[GGA-PBEsol] body-centered cubic molybdenum: atomic volume = 15 Å^3/atom; vs lab value: volume = 15.58 Å³/atom (diffraction)
[LDA] NaN3 (R-3m): atomic volume = 13 Å^3/atom